At the rSCAN level, Cs4SnS4 (cesium tin sulfide) in P-43m (remark: doubtful: it includes the strain energy of another functional's geometry) shows a formation energy of -1.16 eV/atom.
At the SevenNet-l3i5 (machine-learned potential) level, Hf4TiCN4 in R3m shows a formation energy of -1.64 eV/atom.
At the WC level, GeBiGaS4 in I-4m2 shows a formation energy of -0.30 eV/atom.
According to SevenNet-l3i5 (machine-learned potential), ZrV2SSe5 in P3m1 (remark: doubtful: it includes the strain energy of another functional's geometry) has a formation energy of -0.84 eV/atom.
According to DFT (PBE), La2TiMnS6 (lanthanum titanium manganese sulfide) in Fm-3m (remark: doubtful: it includes the strain energy of another functional's geometry) has a formation energy of -1.42 eV/atom.
At the DFT (LDA) level, SbBN2 in P-6m2 shows a formation energy of 1.25 eV/atom.
According to DFT (PBE), InGaAl5As7 (indium gallium aluminum arsenide) in Cm has a formation energy of -0.43 eV/atom.
At the MACE-MPA-0 (machine-learned potential) level, MgSnO3 in R32 shows a formation energy of -2.23 eV/atom.
At the DFT (PBEsol) level, KCaZrTaO6 in F-43m shows a formation energy of -3.03 eV/atom.
At the DFT (r2SCAN) level, ZrWP2O2 in Cm (remark: doubtful: it includes the strain energy of another functional's geometry) shows a formation energy of -1.40 eV/atom.
According to DFT (PBE), ordered NbAs0.5P1.5 in Cm has a formation energy of -0.67 eV/atom.
According to DFT (PBE), Ca2BiNbO6 (calcium bismuth niobium oxide) in P4/mmm has a formation energy of -2.10 eV/atom.
According to SevenNet-l3i5 (machine-learned potential), a sheet of NiSe has a formation energy of -0.20 eV/atom.
At the DFT (LDA) level, M'-YTaO4 in P2/c (started as Pc) (remark: doubtful: it includes the strain energy of another functional's geometry) shows a formation energy of -3.66 eV/atom. Measurements on YTaO4 (P2/c) find a formation enthalpy of -2067 kJ/mol (M' monoclinic, powder, 298 K, oxide melt solution calorimetry with literature oxide enthalpies).
At the DFT (PBEsol) level, Cd2Sn2GeO8 in C2/m shows a formation energy of -1.46 eV/atom.
At the MACE-MPA-0 (machine-learned potential) level, Mg8Se2Te3S3 in Pm shows a formation energy of -1.15 eV/atom.
According to DFT (PBE), K2TaNbO6 (potassium tantalum niobium oxide) in P4mm has a formation energy of -2.61 eV/atom.
According to DFT (r2SCAN), BaZrTi2O7 (barium zirconium titanium oxide) in Imma has a formation energy of -3.31 eV/atom.
At the MACE-MPA-0 (machine-learned potential) level, TiIrO4 (titanium iridium oxide) in Cmmm shows a formation energy of -1.95 eV/atom.
At the PET-OMAD-S (machine-learned potential) level, PdPtSbBi in P3m1 shows a formation energy of -0.37 eV/atom.
According to DFT (PBE), Mg2HfGeO6 in R3 has a formation energy of -2.64 eV/atom.
At the MACE-MPA-0 (machine-learned potential) level, TiMo2Al intermetallic in Fm-3m shows a formation energy of -0.01 eV/atom.
At the PET-OMat-S (machine-learned potential) level, W3TiSe5Te3 in P3m1 (remark: doubtful: it includes the strain energy of another functional's geometry) shows a formation energy of -0.46 eV/atom.
According to DFT (LDA), L12 FeCu3 in Pm-3m (remark: not the ground state) has a formation energy of 0.26 eV/atom.
At the MACE-MPA-0 (machine-learned potential) level, CrNbSe4 (chromium niobium selenide) in Cmmm shows a formation energy of -0.51 eV/atom.
According to DFT (LDA), PbCdSeTe in R3m (remark: doubtful: it includes the strain energy of another functional's geometry) has a formation energy of -0.35 eV/atom.
At the r2SCAN+rVV10 level, ordered Hf0.5Ti0.5N in C2/m (remark: doubtful: it includes the strain energy of another functional's geometry) shows a formation energy of -1.96 eV/atom.
At the DFT (r2SCAN) level, KScTi2O6 in Pmm2 (remark: doubtful: it includes the strain energy of another functional's geometry) shows a formation energy of -3.25 eV/atom.
According to DFT (PBE), La5YO9 in P3m1 has a formation energy of -3.45 eV/atom.
According to DFT (PBEsol), MnMoPAs in P3m1 (remark: not the ground state) has a formation energy of -0.45 eV/atom.
According to DFT (PBE), FeCo2B (iron cobalt boride) in Pnma has a formation energy of -0.22 eV/atom.
At the revTPSS level, YSc2Ga2N5 (yttrium scandium gallium nitride) in I4mm (remark: doubtful: it includes the strain energy of another functional's geometry) shows a formation energy of -1.08 eV/atom.